Computed values

Crystal  Symmetry  Case  Theory  Result  measured
AlMn₃Hf₂  P6₃/mmc, no. 194  j: 0.6, double counting: fixed, bands: pbesol, kelvin: 600  PBEsol+DMFT at 600 K with J = 0.6 eV and a fixed double counting  magnetic ions' share of the states at the poorer edge of the gap by DMFT, taken as 0 if there is no gap or a wide band sets it 0.00 %  -
Bi₂Y₂BaO  P4/mmm, no. 123  -  r2SCAN+rVV10  shear modulus 31 GPa; Young's modulus 77 GPa  -
Ca₂SiO₄  I4̄2d, no. 122  -  DFT (r2SCAN)  bulk modulus 97 GPa  Ca2SiO4 (P21/c): bulk modulus 103 GPa (powder)
Gd2Ni2O5  P-1  -  r2SCAN+U  calculated least direct gap 2.64 eV  -